| formula | symmetry | system | method | remark | result | expt. |
|---|---|---|---|---|---|---|
| ZnCdMg2O4 | P3m1, no. 156 | - | PBE0@PBE | - | computed electronic band gap 3.1 eV | - |
| ScNaK2F6 | P4/mmm, no. 123 | (110) biaxial strain, ε∥ = +1.6%, ε⊥ = 0 | PBE | - | computed smallest direct gap 4.908 eV | - |
| Ge4SSe2Te | Pm, no. 6 | under biaxial strain of +1% in the (001) plane | PBEsol | - | hole effective mass (harmonic mean over directions) 0.378 m0 | - |
| Re3TaS4Te4 | R3m, no. 160 | - | PBEsol | - | near-Fermi-level density of states (DOS, window half-width ≈ 0.4 eV) 0.399 states/eV per atom | - |
| NiAs-type MnTe | - | - | PET-OMat-S (machine-learned potential) | doubtful: it relaxed to a cell whose proportions differ from the given one's by over 8% | volume per atom 23 Å³ per atom | volume = 25.20 Å³/atom (diffraction) |
| ReMgSr2O6 | Fm-3m, no. 225 | under 20 GPa | BLYP | doubtful | maximum local spin moment 0.002 μ_B | - |
| InSc2AlSe6 | R3 | - | LDA | doubtful: it includes the strain energy of another functional's geometry | formation energy per atom -1.2 eV atom⁻¹ | - |
| HfZr3O8 | P-4m2, no. 115 | under biaxial strain of +1.5% in the (001) plane | PBE | - | volume per atom 12 Å³ per atom | - |
| Sn2Ni8ZrBa | Cmmm, no. 65 | under uniaxial strain of -2.25% in the [100] direction | RPBE | - | near-Fermi-level density of states (DOS, window half-width ≈ 0.4 eV) 0.953 states/eV per atom | - |
| VHfCSi | R3m, no. 160 | - | PBEsol | - | near-Fermi-level density of states (DOS, window half-width ≈ 0.2 eV) 0.697 states/eV per atom; average vF 2.855 10⁵ m/s; spin polarisation near the Fermi level 0.23 %; maximum local spin moment 0.327 μ_B | - |
| AlSc2N3 | I4/mmm, no. 139 | - | WC | doubtful: it includes the strain energy of another functional's geometry | formation energy per atom -2.0 eV atom⁻¹ | - |
| TaScCa2O6 | P4/mmm, no. 123 | - | LDA | doubtful | effective mass of electrons 0.40 m0 | - |